First-principles data

orthorhombic iron aluminum silicide (Fe3Al2Si4) (Cmcm) | r2SCAN+D4 | spin moment of Fe: 0.00 μB
orthorhombic potassium copper thorium sulfide (K3Cu3Th2S7) (Cmcm) | r2SCANh | volume: 24 Å³ per atom; vs experiment: K3Cu3Th2S7 (Pbcn): volume = 23.32 Å³/atom (273 K, diffraction)
natrotantite (Na2Ta4O11) | r2SCAN0 | calculated least direct gap: 6.34 eV; vs experiment: smallest direct gap = 4.5 eV (powder, UV-vis diffuse reflectance)
Cu3CdTi4O12 (Im-3) | HSE (remark: in its own antiferromagnetic order) | magnetic moment: 0.0 μB per atom
rhombohedral CsIO3 (cesium iodate) (R3m), single point on the r2SCAN geometry | evGW0 | calculated least direct gap: 5.77 eV; vs experiment: band gap = 4.2 eV (powder)
RhAs3 (Im-3) | LDA | lattice constant a: 8.400 Å; vs experiment: a = 8.445 Å (skutterudite)
KSbSe2 (P-1) | r2SCANh | calculated least direct gap: 2.24 eV
Heusler-type trimanganese silicide | LDA | lattice constant a: 5.492 Å; vs experiment: a = 5.726 Å (DO3, powder, X-ray diffraction)
L10 FePt (P4/mmm) | BEEF-vdW | spin moment of Fe: 3.07 μB | spin moment of Pt: 0.41 μB; vs experiment: ordered moment = 2.8 μB (for Fe, by neutron diffraction, on a bulk sample)
cubic Mg2Si (magnesium silicide) (Fm-3m) | HSE | highest phonon at Γ with LO-TO splitting: 354 cm⁻¹ | LO phonon at Γ: 354 cm⁻¹; vs experiment: zone-centre LO phonon = 350 cm⁻¹ (300 K, free-carrier Drude term subtracted, dispersive Fourier reflection spectroscopy)
cubic CeN (cerium mononitride) (Fm-3m) | AM05 | magnetic moment: 0.0 μB per atom
orthorhombic KTiO(AsO4) (potassium titanyl arsenate) (Pna2_1) | RPBE | static dielectric constant: 18; vs experiment: static permittivity = 18